According to GGA-PBEsol, fcc Ag (+3% shear, axes [110] and [001]) has a resistivity at 300 K of 1.6 μΩ cm. In experiments on unstrained Ag (Fm-3m), the resistivity is 1.59 μΩ cm (bulk).
At the r²SCAN level, TaMo2CN2 (space group P3m1) shows a resistivity at 300 K of 33.8 μΩ cm.
According to GGA-PBE, the Rh-Cu compound RhCu (space group Pmmn) has a density of states within about 0.2 eV of the Fermi level of 1.307 states/eV per atom and a mean Fermi velocity of 2.430 10⁵ m/s.
According to GGA-PBEsol, the Hf-Au compound Hf2Au (space group I4/mmm) has a density of states within about 0.2 eV of the Fermi level of 0.367 states/eV per atom, a mean Fermi velocity of 4.966 10⁵ m/s, a Drude plasma energy (mean over directions) of 3.747 eV, a Drude plasma energy (in the basal plane) of 3.863 eV, a Drude plasma energy (along c) of 3.503 eV and a resistivity times mean free path, ρλ (mean over directions) of 19.73 10⁻¹⁶ Ω m².
At the r²SCAN level, epsilon-ZrH2 (space group I4/mmm) (-2.4% uniaxial strain along [100]) shows a density of states within about 0.2 eV of the Fermi level of 0.235 states/eV per atom, a mean Fermi velocity of 3.996 10⁵ m/s, a Drude plasma energy (mean over directions) of 3.678 eV, a resistivity times mean free path, ρλ (mean over directions) of 18.30 10⁻¹⁶ Ω m², an energy relative to the unstrained cell of 2.502 meV/atom and a uniaxial stress, positive in tension of -3.148 GPa.
According to PET-OMAD-S (machine-learned potential), the Li-La compound LiLa (space group P4/mmm) (remark: doubtful: the cell and its end members may not have kept one structure) has an energy of mixing from La and Li in the Fm-3m structure of 86.97 meV/atom.
At the r²SCAN level, the W-Ru-Cu-Al compound WRuCuAl5 (space group P4/mmm) (remark: without LO-TO splitting) shows a top optical phonon of 395 cm⁻¹.
According to GGA-PBEsol, calcium gold phosphide (CaAuP) (space group F-43m) has a volume of 21.4 Å³ per atom. When CaAuP (P63/mmc) is measured, the volume is 20.47 Å³/atom (diffraction).